| Formula | Space group | Case | Functional | Remark | Result | measured |
|---|---|---|---|---|---|---|
| trigonal Hf2NbSe2Te4 | P3m1 | +1.5% axial strain along [11-20] at fixed cross-section | HSE12s | - | calculated band gap 0.0 eV | - |
| Cu4PtAl5 | P4/mmm | - | MACE-MPA-0 (machine-learned potential) | - | volume 14 Å³ per atom | - |
| rhombohedral Na4BaP2 | R-3m | - | HSE06 | without LO-TO splitting | highest zone-center phonon frequency 248 cm⁻¹ | - |
| tetragonal MgTi2Sn | P4/mmm | - | PBEsol | - | density of states within about 0.2 eV of the Fermi level 1.003 states/eV per atom; mean Fermi velocity 3.013 10⁵ m/s; shear modulus (Hill average) 58.12 GPa; Young's modulus (Hill average) 145.6 GPa; elastic constant C11 143.8 GPa; elastic constant C12 75.22 GPa | - |
| orthorhombic TaTiSi | Fmmm | fixed HfTiSi cell | PBEsol | - | electron-phonon coupling constant λ 0.399; electrons' mean free path at 300 K 3.734 nm | - |
| monoclinic FePtNi10 | C2/m | - | r2SCAN | - | density of states within about 0.4 eV of the Fermi level 0.950 states/eV per atom; spin polarisation near the Fermi level -69.69 %; largest spin moment on one atom 3.247 μB | - |
| tetragonal barium calcium tungsten oxide (Ba2CaWO6) | I4/m | - | r2SCAN | - | volume 15 Å³ per atom | volume 14.81 Å³/atom (diffraction) |
| CrB2 | R-3m | - | MACE-MPA-0 (machine-learned potential) | - | formation energy -0.4 eV per atom | CrB2 (P6/mmm): formation enthalpy -130 kJ/mol (298 K) |
| cubic perovskite BaNbO3 | Pm-3m | - | r2SCAN | - | density 6.705 g/cm³; mean distance to the nearest neighbour 2.220 Å; lattice constant a 4.100 Å; mean distance from the Ba site to its 12 nearest neighbours 2.899 Å | a = 4.085 Å (perovskite, first of two samples, powder diffraction) |
| triclinic NBrCl | P-1 | +2.4% (100) biaxial strain | rVV10 | without LO-TO splitting | highest zone-center phonon frequency 2304 cm⁻¹ | - |
| monoclinic TiSnSe4 | C2/m | +2.4% (100) biaxial strain | HSEsol+SOC | - | density of states within about 0.2 eV of the Fermi level 0.221 states/eV per atom | - |
| cubic potassium hexafluoroplatinate (K2PtF6) | Fm-3m | - | PET-MAD-S 1.6 (machine-learned potential) | - | bulk modulus 23 GPa | - |
| rhombohedral Ga7P4Sb3 | R3m | - | PBEsol | without LO-TO splitting | highest zone-center phonon frequency 353 cm⁻¹ | - |
| Z-phase TaCrN | P4/nmm | +1% biaxial strain in the (100) plane, other dimensions held | r²SCAN-L | - | density of states within about 0.2 eV of the Fermi level 0.371 states/eV per atom; energy relative to the unstrained cell 4.291 meV/atom; mean in-plane stress, positive in tension 6.602 GPa | - |
| delta-tungsten mononitride | P-6m2 | strained +5.4% in shear between [1-100] and [11-20] | HSE06 | - | density of states within about 0.2 eV of the Fermi level 0.439 states/eV per atom; mean Fermi velocity 8.193 10⁵ m/s; energy relative to the unstrained cell 24.44 meV/atom; shear stress 14.42 GPa | - |
| ZrFe5 | F-43m | at 5 GPa | PBEsol | without LO-TO splitting | highest zone-center phonon frequency 430 cm⁻¹ | - |
| tetragonal RbAg2H2F | I4/mmm | - | PBEsol | doubtful: two programs disagree under PBEsol | mean electronic relative permittivity 8.926; long-wavelength refractive index (mean over directions) 2.988 | - |
| trigonal HfNbSe2Te2 | P-3m1 | - | LDA | - | density of states within about 0.2 eV of the Fermi level 0.619 states/eV per atom | - |
| alpha-anhydrous magnesium sulfate | - | - | HSE06 | - | calculated smallest direct gap 7.881 eV | - |
| hexagonal molybdenum monophosphide (MoP) | P-6m2 | +0.5% (0001) biaxial strain | PBEsol | - | resistivity times mean free path, ρλ (in the basal plane) 12.48 10⁻¹⁶ Ω m²; resistivity times mean free path, ρλ (along c) 9.010 10⁻¹⁶ Ω m²; energy relative to the unstrained cell 0.888 meV/atom; mean in-plane stress, positive in tension 1.953 GPa | - |
| LaSc2In | P4/mmm | - | PBEsol | - | lowest optical phonon at the zone centre (negative if imaginary) 85.50 cm⁻¹ | - |
| Zn2SnGe2O8 | C2/m | - | r²SCAN+D3(BJ)-ATM | - | mean electronic relative permittivity 3.845; long-wavelength refractive index (mean over directions) 1.961 | - |
| orthorhombic Ti4CN3 | Pmmm | - | optB88-vdW | - | volume 10 Å³ per atom | - |
| orthorhombic Y2MnV3Al4C2 | Fmmm | - | vdW-DF-cx | not the ground state; doubtful: it includes the strain energy of another functional's geometry | formation energy -0.3 eV per atom | - |
| rhombohedral PbSnTe2 | R3m | under uniaxial strain of +1.2% in the [1-100] direction | HISS | - | lowest optical phonon at the zone centre (negative if imaginary) 39.52 cm⁻¹ | - |
| hexagonal Cs4Hg2PAs | P-6m2 | - | PBEsol | - | formation energy -0.2 eV per atom | - |
| monoclinic Pb6S3Se2Te | C2/m | - | SCAN | doubtful: it includes the strain energy of another functional's geometry | formation energy -0.6 eV per atom | - |
| hexagonal Fe3Ni3Sb2As | P-6 | - | PBEsol+SOC | not the ground state | net magnetic moment 0.8 μB per atom | - |
| NaAl2S3I | Cm | -2.25% biaxial strain in the (001) plane | r2SCAN | - | lowest optical phonon at the zone centre (negative if imaginary) 40.55 cm⁻¹; mean electronic relative permittivity 3.760; long-wavelength refractive index (mean over directions) 1.939 | - |
| rhombohedral TiTaAuC | R3m | - | PBEsol | - | formation energy -0.6 eV per atom | - |
| monoclinic Cd3ZnO4 | Pm | strained +1.8% in shear between [001] and [010] | r2SCAN | - | lowest optical phonon at the zone centre (negative if imaginary) 46.76 cm⁻¹ | - |
| α-B | R-3m | at 2.5 GPa | PBEsol | - | shear modulus (Hill average) 208.6 GPa; Young's modulus (Hill average) 479.5 GPa; elastic constant C11 490.2 GPa; elastic constant C12 119.3 GPa; elastic constant C13 52.03 GPa | B (amorphous) at ambient pressure: Young's modulus 440 GPa (in tension); B (β-rhombohedral (R-105), R-3m) at ambient pressure: shear modulus 203 GPa (sound velocity) |